DFT results

PBEsol gives wolframite WNiO4 (+1% (010) biaxial strain) a maximum local spin moment of 1.511 Bohr magnetons, a median ħω of optical transitions of 3.666 eV, an energy relative to the unstrained structure of 1.648 meV/atom and an average in-plane stress (tensile positive) of 2.794 GPa. When WNiO4 (P2/c) is measured, the ordered moment is 2.25 μB (for Ni, by neutron diffraction, on a single crystal).

PBEsol predicts that Ca3SnF2 in Cmcm (at 1 GPa) has an average volume per atom of 21.9 Å^3/atom.

BEEF-vdW gives Ni3Rh2 in Immm, No. 71 (remark: doubtful: it includes the strain energy of another functional's geometry) an E_form of 0.08 eV atom⁻¹.

Stillinger-Weber (force field) predicts that Zn2Cd2SeTe3 in Amm2, No. 38 has an arithmetic mean of the Voigt and Reuss shear moduli of 23.02 GPa, a modulus of elasticity (Hill average) of 60.21 GPa, a largest normal-mode wavenumber at the simulation cell's Brillouin-zone center of 289.3 1/cm, an energy difference ΔE with respect to the Fmm2 ordered configuration of 8.637 meV/atom, a Poisson's ratio (Voigt–Reuss–Hill average) of 0.308 and a polycrystalline longitudinal sound velocity of 3.797 km s⁻¹.

MACE-MPA-0 (machine-learned potential) gives Sn2TiMnGd in I-4m2, No. 119 (remark: not the ground state; without LO-TO splitting) a highest optical phonon frequency at Γ of 246 1/cm.

PBEsol predicts that InPtMnTi in F-43m, No. 216 (remark: doubtful) has a magnetic moment of 0.53 μB per atom.

r2SCAN gives MgTiO3 in Cmcm an average volume per atom of 9.7 Å^3/atom. Experimentally, MgTiO3 (R-3) has a volume of 10.26 Å³/atom (diffraction).

r2SCAN gives W3MoSr6O18 in R3, No. 146 an average volume per atom of 13.6 Å^3/atom.

PBEsol gives W4VGe3 in I4/mcm, No. 140 (-0.75% (001) biaxial strain) a calculated energy band gap of 0.00 eV.

r2SCAN predicts that Ca5MgIr2O12 in P1 (remark: doubtful) has an effective mass of electrons of 1.53 m0.

rVV10 gives MnLa2MgO6 in R-3, No. 148 a magnetic moment of 0.30 μB per atom.

r2SCAN gives Ir6WTa in P-6m2, No. 187 a lattice parameter a of 5.540 Å, a c lattice constant of 4.424 Å, a mass per unit volume of 21.43 g cm⁻³, an average nearest-neighbour interatomic distance of 2.724 Å, a shortest Ta–neighbor distance in the first coordination shell of 2.748 Å and a longest Ta bond length in the first coordination shell of 2.770 Å.

PBEsol predicts that ZnAgSr in P-62m, No. 189 has an average volume per atom of 23.7 Å^3/atom.

r2SCAN gives Cs2MnCl4 in I4/mmm (remark: not the ground state) a calculated energy band gap of 2.58 eV.

B1WC predicts that In6AlGaAs8 in Amm2 has a calculated energy band gap of 0.73 eV.

r2SCAN predicts that rock-salt VN (16 GPa) has a lattice parameter a of 4.047 Å, a mass per unit volume of 6.509 g cm⁻³, an average nearest-neighbour interatomic distance of 2.023 Å, a shortest N–neighbor distance in the first coordination shell of 2.023 Å, a longest N bond length in the first coordination shell of 2.023 Å and a dilatation ΔV/V of -4.267 %. Experimentally, VN (B1 (rock-salt), Fm-3m) at ambient pressure has a = 4.13 Å (approximate composition). Experimentally, VN (cubic, Fm-3m) at ambient pressure has a density of 6.08 g/cm³.

MACE-MPA-0 (machine-learned potential) predicts that TaYN2O in P2_1/c, No. 14 has an average volume per atom of 12.8 Å^3/atom.

r2SCAN predicts that Hg3PI3 in Pm has a mean P-site bond distance (CN = 4) of 2.458 Å.

PET-OMAD-S+D3(BJ) (machine-learned potential) gives Al4In2As3Sb3 in P3m1, No. 156 an arithmetic mean of the Voigt and Reuss shear moduli of 26.05 GPa, a modulus of elasticity (Hill average) of 67.91 GPa, an elastic tensor component C11 of 95.10 GPa, an elastic tensor component C12 of 39.26 GPa, an elastic tensor component C13 of 34.22 GPa and an elastic tensor component C33 of 112.5 GPa.

HSE06 predicts that CaLa2Nb2O9 in I4/mmm has an E_form of -3.22 eV atom⁻¹.

MACE-MPA-0 (machine-learned potential) gives Hf3N4 in Pnma, No. 62 an E_form of -1.72 eV atom⁻¹.

r2SCAN+D3(BJ) gives bismuthinite (Bi2S3) in Pnma, No. 62 an average volume per atom of 25.0 Å^3/atom. Experiment gives it a volume of 25.35 Å³/atom (diffraction).

r2SCAN predicts that GaMgF5 in C2/c, No. 15 has a mass per unit volume of 3.835 g cm⁻³, an average nearest-neighbour interatomic distance of 1.880 Å, a lattice parameter a of 8.344 Å, a b-axis lattice constant of 6.006 Å, a c lattice constant of 7.280 Å and a ∠(a, c) of the conventional cell of 116.2 deg.

MS-B86bl predicts that Ag3PSe4 in Pmn2_1, No. 31 has a calculated energy band gap of 0.75 eV.

HSE06 gives Bi3Sn2Au6Sb in Amm2, No. 38 (uniaxial [001] strain of -1.6%) an average volume per atom of 24.3 Å^3/atom.

r2SCAN predicts that Cu2Sb-type AlMnGe in P4/nmm, No. 129 has a mean density of states in a window of roughly ±0.2 eV centred on EF of 0.342 states/eV per atom, a spin polarization near the Fermi level of 36.32 % and a maximum local spin moment of 2.281 Bohr magnetons. Measurements on it find an ordered moment of 1.4 μB (powder, for Mn, neutron diffraction).

SevenNet-l3i5 (machine-learned potential) gives TiCdTeO6 in P-31c, No. 163 an E_form of -1.72 eV atom⁻¹.

SevenNet-0+D3(BJ) (machine-learned potential) predicts that InB6Sb7 in R3, No. 146 (remark: without LO-TO splitting) has a highest optical phonon frequency at Γ of 527 1/cm.

r2SCAN+rVV10 gives AuCoTi2 in P4/mmm, No. 123 an average volume per atom of 15.0 Å^3/atom.

HSE06+D3 predicts that Al6Te2Se3S in P3m1 has a calculated minimum direct energy gap of 2.267 eV and a hole conductivity effective mass (directional harmonic mean) of 0.320 m0.

HSE06 predicts that MoSi2 in P4/mmm, No. 123 (fixed FeSi2 cell) has a calculated energy band gap of 0.00 eV.

r2SCAN predicts that AuCs3Ge4 in Pmmn, No. 59 (uniaxial [010] strain of -1.5%) has an energy relative to the unstrained structure of 0.687 meV/atom and a longitudinal stress in uniaxial tension (+) or compression (−) of -0.318 GPa.